Simulation summary

* CaPt2AlGa (P4/nmm), lattice fixed to that of CaPt2AlSi: hybrid DFT (HSE06) calculated energy gap 0.0 eV
* ordered In0.4Ga0.6P0.8As0.2 (R3m): r2SCANh calculated energy gap 1.2 eV
* PtTa2S4Se2 (C2/m): rev-vdW-DF2 calculated energy gap 0.0 eV
* FrHgCu2S2 (C2/m): DFT (PBEsol) calculated energy gap 0.0 eV
* WReS2Se2 (P-6m2): r2SCAN+D3(BJ) calculated energy gap 0.0 eV
* BiTlSeTe (P-6m2): B3LYP calculated energy gap 1.6 eV
* HgZn5S5Se (P3m1): RS-DDH calculated energy gap 2.1 eV
* GeAs2 (Pa-3): hybrid DFT (HSE06) calculated energy gap 0.0 eV; vs experimental value: GeAs2 (orthorhombic GeAs2 type, Pbam): band gap 1.06 eV
* LiS (lithium disulfide) (P63/mmc): hybrid DFT (HSE06) calculated energy gap 2.2 eV
* Ta2N (P-31m), +0.75% biaxial strain in the (0001) plane: v2-sregTM calculated energy gap 0.0 eV; vs experimental value: unstrained Ta2N (phase not stated): band gap 0 eV (metallic, no gap)
* Mn4FePtCo4 (P4mm): hybrid DFT (HSE06) (remark: doubtful: the cell isn't fully relaxed) calculated energy gap 0.0 eV
* ordered SnS1.5Se0.5 (P-1), (001) in-plane biaxial strain of -2.4%: r2SCAN+D3(BJ) calculated energy gap 0.9 eV
* delafossite YCuO2 (R-3m), +2.4% (10-10) biaxial strain, out-of-plane dimension fixed: GW (G0W0 from PBE) calculated energy gap 3.8 eV; vs experimental value: unstrained YCuO2 (phase not stated): optical gap 3.5 eV
* In3S4 (P-43m): hybrid DFT (HSE06) calculated energy gap 0.0 eV
* LiGaSe2 (lithium gallium selenide) (Pccm), Pccm ordering, 50% unlike pairs: HSE06+D3(BJ) calculated energy gap 2.5 eV; vs experimental value: LiGaSe2 (Pna21): band gap 3.3 eV (powder, diffuse reflectance)
* Hg3S2Se (I-4m2): revPBE0 calculated energy gap 0.8 eV